Simulation summary

vdW-DF-cx predicts that MgZn3O4 in Amm2, orthorhombic (uniaxial strain ε = -0.8% along [010]) has a volume of 12.0 Å³/atom. Measurements on PbGa2O4 (P1) find a volume of 15.07 Å³/atom (diffraction). PET-OMat-S (machine-learned potential) predicts that PbGa2O4 in Cc, monoclinic has a volume of 15.8 Å³/atom. DFT (PBEsol) gives LiPdGaF6 in P-31c (+2% biaxial strain in the (0001) plane) a volume of 11.5 Å³/atom. PET-OMat-S (machine-learned potential) predicts that SnSiGe2 in C2/m, monoclinic (biaxial ε_∥ = +1%, (001) plane) has a volume of 26.1 Å³/atom. DFT (PBEsol) gives BaCuSnO4 in I4mm, tetragonal (at 2.5 GPa) a volume of 13.3 Å³/atom. DFT (PBE) predicts that Sn2SSe in R-3m has a volume of 26.3 Å³/atom. CHGNet 0.3.0 (machine-learned potential) gives TaNbS2F4 in P4/mmm, tetragonal (uniaxial strain ε = -3% along [100]) a volume of 20.0 Å³/atom. In experiments on unstrained Ca3PbO (Pm-3m), the volume is 22.77 Å³/atom (diffraction). MACE-MPA-0 (machine-learned potential) gives inverse perovskite Ca3PbO (uniaxial strain ε = +2% along [110]) a volume of 23.9 Å³/atom. Stillinger-Weber (force field) gives CdHg4S5 in R3m, rhombohedral a volume of 25.1 Å³/atom. DFT (PBEsol) gives MoCo2 in Fd-3m (-2.4% biaxial strain in the (001) plane) a volume of 11.4 Å³/atom. DFT-LDA gives B6P in R-3m (at 6 GPa) a volume of 8.2 Å³/atom. DFT-LDA predicts that WSSe in P-3m1 has a volume of 18.3 Å³/atom. PBE+D3(BJ) gives VWN2Se2 in P4/mmm (+1.5% biaxial strain in the (001) plane) a volume of 14.4 Å³/atom. DFT (PBEsol) gives HfZrNbN3 in I4mm, tetragonal (biaxial ε_∥ = +2%, (110) plane) a volume of 11.6 Å³/atom. MACE-MPA-0 (machine-learned potential) predicts that Ca2Mg2OF6 in Pmmn (+1% biaxial strain in the (001) plane) has a volume of 13.2 Å³/atom. In experiments on YMnO3 (P63cm), the volume is 12.41 Å³/atom (293 K, diffraction). DFT (PBEsol) predicts that paraelectric hexagonal YMnO3 in P63/mmc (no spin) has a volume of 11.7 Å³/atom. BLYP gives BaCdF2Cl2 in R-3m, rhombohedral a volume of 27.1 Å³/atom. RPBE gives NaLiS2 in P6_3/mmc, hexagonal a volume of 21.0 Å³/atom. PET-OMat-S (machine-learned potential) gives HfTi3O8 in C2/m, monoclinic (uniaxial strain ε = +0.8% along [001]) a volume of 11.2 Å³/atom. DFT (PBE) gives ZrTi2Mo2N5 in C2/m, monoclinic a volume of 10.4 Å³/atom. GFN1-xTB (tight binding) predicts that AlGaP2 in P-4m2, tetragonal has a volume of 21.9 Å³/atom. MACE-MPA-0+D3(BJ) (machine-learned potential) gives Sc2InAlO6 in R3 (R3 order with 100% unlike pairs) a volume of 11.2 Å³/atom. DFT-LDA predicts that Ge2Sb2S5 in P-3m1, trigonal has a volume of 21.2 Å³/atom. When WO2 (P21/c) is measured, the volume is 11.09 Å³/atom (diffraction). r2SCAN meta-GGA predicts that rutile-type tungsten(IV) oxide has a volume of 11.0 Å³/atom.